Calculated properties

Formula, Space group, Case, Theory, Remark, ω_max(Γ) [1/cm], experimental value
CdZn3Se3Te, Cm, -1.5% uniaxial strain along [001], DFT-r2SCAN, without LO-TO splitting, 202, -
HfSn2S5Se, #156, -, r²SCAN+D3(BJ), without LO-TO splitting, 356, -
InPS3Se, #1, -, N12, without LO-TO splitting, 544, -
Rb2Sc2F4Br3Cl, #107, "-4.5% biaxial strain in (001), no Poisson relaxation", DFT-r2SCAN, without LO-TO splitting, 713, -
La2FeZnO6, R-3, at 15 GPa, DFT-r2SCAN, doubtful; without LO-TO splitting, 729, -
CdPdAu6 intermetallic, #139, -, DFT-r2SCAN, without LO-TO splitting, 155, -
MgZrGa2, P4/mmm, -, DFT-r2SCAN, without LO-TO splitting, 305, -
LiY2AuO2Te2, #115, +1.6% [100] uniaxial strain, DFT-r2SCAN, without LO-TO splitting, 468, -
Li3BiS4 (lithium bismuth sulfide), #121, -, DFT-HSE06, without LO-TO splitting, 376, -
Re2GaC, P63/mmc, -, DFT-PBEsol, without LO-TO splitting, 681, -
Rb2Li2PbO4 (rubidium lithium lead oxide), #12, -, DFT-r2SCAN, without LO-TO splitting, 583, -
Ge6Se2Te3S, #5, -, DFT-PBEsol, without LO-TO splitting, 222, -
CdPbGeO4, Pmc21, -, DFT-r2SCAN, without LO-TO splitting, 541, -
2H-WSe2, -, under +3.6% shear between [11-20] and [1-100], optB88-vdW, without LO-TO splitting, 296, unstrained WSe2 (P63/mmc): highest zone-centre phonon = 310 cm⁻¹ (resonant Raman scattering)
BaCaAg2As2 (barium calcium silver arsenide), #164, -, LDA+SOC, without LO-TO splitting, 205, -
Au2In intermetallic, #36, -, PET-OMat-S (machine-learned potential), doubtful: it relaxed to a cell whose proportions differ from the given one's by over 8%; without LO-TO splitting, 150, -
Sn2SiC, P3m1, +2% uniaxial strain along [0001], PET-OMat-S (machine-learned potential), without LO-TO splitting, 478, -
Mg2ZrRh4In intermetallic, #123, -, PET-OMat-S (machine-learned potential), without LO-TO splitting, 303, -
Ag2ZrCl6 (silver zirconium chloride), #148, (0001) in-plane biaxial strain of -1%, rVV10, without LO-TO splitting, 314, -
Mn4Zn3GaSi4 (manganese zinc gallium silicide), #38, same cell size and shape as Mn4Zn3GaGe4, DFT-r2SCAN, without LO-TO splitting, 331, -
Sn4PbSi3 (tin lead silicide), #160, -, DFT (LDA), without LO-TO splitting, 447, -
Mg4AuGa intermetallic, #97, -, DFT-HSE06, without LO-TO splitting, 262, -
LiAlC, F-43m, -, PET-OMat-S (machine-learned potential), without LO-TO splitting, 570, -
CdZn4Se5, R3m, -, PET-OMAD-S (machine-learned potential), without LO-TO splitting, 238, -
MgScSi2 (magnesium scandium silicide), #123, same cell size and shape as MgScGe2, DFT-PBEsol, without LO-TO splitting, 283, -
Co3PtN, Pm-3m, -, DFT-r2SCAN, without LO-TO splitting, 600, -
chalcopyrite CuAlTe2, -, "-2.4% biaxial strain in (001), no Poisson relaxation", DFT-HSE06, without LO-TO splitting, 345, -
Rh3Ir, Pm-3m, "+3% uniaxial strain along [001], other dimensions held", DFT-HSE06, without LO-TO splitting, 224, -
PbO2 (lead oxide), #12, -, DFT-PBEsol, without LO-TO splitting, 608, PbO2 (P42/mnm): highest zone-centre phonon = 653 cm⁻¹ (Raman)
BaCaMg, I4mm, -1% biaxial strain in the (110) plane, DFT-PBEsol, without LO-TO splitting, 189, -
TeSe2, C2/m, +1% uniaxial strain along [001], optB88-vdW, without LO-TO splitting, 175, -
CuPb2As3 (copper lead arsenide), #9, (010) in-plane biaxial strain of +3%, DFT-r2SCAN, without LO-TO splitting, 216, -